[SevenNet-l3i5 (machine-learned potential)] ordered Y3Al0.5Ga0.5N4 (C2/m, monoclinic) (remark: without LO-TO splitting): highest optical phonon frequency at Γ = 587 cm⁻¹
[DFT-PBEsol] C15 YIr2 (Fd-3m), -1.5% biaxial strain in the (001) plane (remark: without LO-TO splitting): highest optical phonon frequency at Γ = 234 cm⁻¹
[r2SCAN+rVV10] CsCl-type AgLi (Pm-3m, cubic) (remark: without LO-TO splitting): highest optical phonon frequency at Γ = 336 cm⁻¹
[DFT-PBEsol] w-BN (P6_3mc, hexagonal), +1% axial strain in the [0001] direction (remark: without LO-TO splitting): highest optical phonon frequency at Γ = 1109 cm⁻¹; vs expt.: unstrained BN (hexagonal, AA' stacking, P63/mmc): highest zone-centre phonon 1366 cm⁻¹ (Raman spectroscopy)
[MACE-MPA-0 (machine-learned potential)] Al6Ru4EuBa (P6/mmm, hexagonal) (remark: doubtful: it relaxed to a cell whose proportions differ from the given one's by over 8%; without LO-TO splitting): highest optical phonon frequency at Γ = 326 cm⁻¹
[PET-OMAD-S (machine-learned potential)] GaInScN3 (P3m1, trigonal) (remark: without LO-TO splitting): highest optical phonon frequency at Γ = 619 cm⁻¹
[rev-vdW-DF2] Mo2WNbSe8 (Pmm2, orthorhombic) (remark: without LO-TO splitting): highest optical phonon frequency at Γ = 322 cm⁻¹
[DFT (LDA)] β′-ZnAg (remark: without LO-TO splitting): highest optical phonon frequency at Γ = 169 cm⁻¹
[PET-MAD-S 1.6 (machine-learned potential)] TaNbP2 (Imm2) (remark: without LO-TO splitting): highest optical phonon frequency at Γ = 377 cm⁻¹
[DFT-r2SCAN] CuAl2-type RhZr2 (remark: without LO-TO splitting): highest optical phonon frequency at Γ = 202 cm⁻¹
[MACE-MPA-0 (machine-learned potential)] ordered In0.5Ga0.5AlS3 (R3, rhombohedral) (remark: without LO-TO splitting): highest optical phonon frequency at Γ = 340 cm⁻¹
[MACE-MPA-0 (machine-learned potential)] TaP (P-6m2, hexagonal) (remark: without LO-TO splitting): highest optical phonon frequency at Γ = 219 cm⁻¹; vs expt.: TaP (I41md): highest zone-centre phonon 411 cm⁻¹ (single crystal, Raman at room temperature)
[DFT-PBE] Na2Sn2O3 (R-3m) (remark: without LO-TO splitting): highest optical phonon frequency at Γ = 695 cm⁻¹
[PET-MAD-S 1.6 (machine-learned potential)] wurtzite InN (P6_3mc, hexagonal), -1% axial strain in the [0001] direction (remark: without LO-TO splitting): highest optical phonon frequency at Γ = 571 cm⁻¹; vs expt.: InN (F-43m): highest zone-centre phonon 457 cm⁻¹ (film, Raman scattering)
[DFT-PBEsol] anti-Ruddlesden-Popper Ca4Sb2O (I4/mmm), -2% biaxial strain in the (001) plane (remark: without LO-TO splitting): highest optical phonon frequency at Γ = 393 cm⁻¹
[DFT-PBEsol] GaAlN2 (P3m1), +3% biaxial strain in the (0001) plane, other dimensions held (remark: without LO-TO splitting): highest optical phonon frequency at Γ = 660 cm⁻¹